compound & symmetry & case & functional & remark & result & observed \\
\hline
Zr4CN3 & C2/m & (010) surface, 6.5 Å film & GGA-PBEsol & - & surface formation energy 3.1 J/m^2 & - \\
FePt2Ni & Pmmm & - & MACE-MPA-0 (machine-learned potential) & - & volume per atom 14 Å³ per atom & - \\
InN3ScY & P3m1 & neutral Y monovacancy, 24 atoms per supercell, pure elements as reference & MACE-MPA-0 (machine-learned potential) & - & defect formation energy 6.2 eV & - \\
Mo3Nb2(100) & C2/m & 6.5 Å thin film & LDA & doubtful: it includes the strain energy of another functional's geometry & surface formation energy 3.4 J/m^2 & - \\
In3GaSe3S & P3m1 & Ge substituting for Ga, 1 in 4 & PBE+D3(BJ) & doubtful: the moment doesn't fit the electron count, so bands are partly filled on this k-mesh & computed HOMO-LUMO energy gap ΔE_HL 0.000 eV & - \\
ordered PtSe0.25S1.75 & P3m1 & - & PBE+D3(BJ) & - & B_0 60 GPa & - \\
Hf2O18PbSi6Sr & P312 & - & SevenNet-0 (machine-learned potential) & - & G_VRH 46.56 GPa; Young's modulus (Voigt–Reuss–Hill average) 120.8 GPa; max. Γ phonon freq. (computed cell) 1049 1/cm; ΔE_mix vs. P-6c2 PbHfSi3O9 and P-6c2 SrHfSi3O9 -0.195 meV per atom; ν_H 0.297; polycrystalline P-wave velocity 5.864 km s⁻¹ & - \\
CuSScTe & Pmm2 & Ti at the Sc position, 1 out of 8 & r²SCAN & - & substitutional energy 1.5 eV & - \\
zinc-blende GaAs & F-43m & (110) surface, 4.1 Å film & MS2 & - & computed E_g 1.7 eV & bulk GaAs (zincblende, F-43m): band gap 1.42 eV (300 K, spectroscopic ellipsometry) \\
AsFeLi(100) & P4/nmm & 5.7 Å thin film & vdW-DF-C09 & - & vacuum work function 3.9 eV & - \\
ScOs2 & P63/mmc & Hf substituting for Sc, 1 in 12 & GGA-PBEsol & - & substitutional energy 0.0 eV & - \\
BiCu & P63/mmc & Sb at the Bi position, 1 out of 16 & GGA-PBEsol & - & lattice parameter a 4.337 angstrom; c lattice constant 5.080 angstrom; avg. dopant–NN distance (6 neighbors) 2.734 angstrom; relative change in volume per atom -0.557 % & - \\
AgBiOTe & P4/nmm & - & SevenNet-l3i5 (machine-learned potential) & - & C44 14.63 GPa & - \\
CoCuSi2 & - & (010) film, about 11 Å thick (on the ordered crystal's own axes), with Ag for the outermost Cu & GGA-PBEsol & - & mean nearest-neighbor separation 2.302 angstrom; geometric thickness (center to center of the outermost atoms) 10.64 angstrom; minimum distance d_min from a substitution site to any atom in the rest of the slab 2.505 angstrom & - \\
rock salt PbSe & Fm-3m & neutral Pb monovacancy, 32-atom host supercell & GGA-PBEsol & - & computed HOMO-LUMO energy gap ΔE_HL 0.000 eV & - \\
Pb2ZrTiO6 & P4mm & - & MACE-MPA-0 (machine-learned potential) & - & heat of formation -2.5 eV atom⁻¹ & - \\
ZrO2 & P42/nmc & (100) surface, 7.2 Å film & PBE0@PBE & - & computed direct gap E_g,dir 6.142 eV & ZrO2 (tetragonal, P42/nmc): smallest direct gap 5.87 eV (film, nanostructure, 5 nm layers in Al2O3 nanolaminate, Al2O3 absorption subtracted, optical transmission and reflection) \\
ordered Sn0.5Si0.5C(10-10) & P63mc & 14.5 Å thin film & PBE+D3(BJ) & - & computed E_g 0.0 eV & - \\
MgCd3O4 & Amm2 & - & HSE & - & computed direct gap E_g,dir 1.707 eV & - \\
Y2Pd2Pb & P4/mbm & (100) surface, 7.7 Å film & GGA-PBEsol & - & surface formation energy 1.3 J/m^2 & - \\
elpasolite CoF6NaRb2(110) & - & 6.1 Å thin film & rSCAN & - & net magnetization 0.4 Bohr magnetons per atom & - \\
EuP12Ru4 & Im-3 & Os at the Ru position, 1 out of 8 & r²SCAN & - & net μ_spin per cell 13.37 Bohr magnetons; largest single-site spin moment (m_max) 6.624 Bohr magnetons & - \\
Al2GaB3N3P3 & P31m & (10-10) surface, 4.8 Å film & GGA-PBE & - & conduction band minimum below the vacuum level 3.9 eV & - \\
HfZrCN & R3m & Pb substituting for Hf, 1 in 7 & vdW-DF-cx & - & DOS near E_F (about ±0.4 eV) 0.246 states/eV per atom & - \\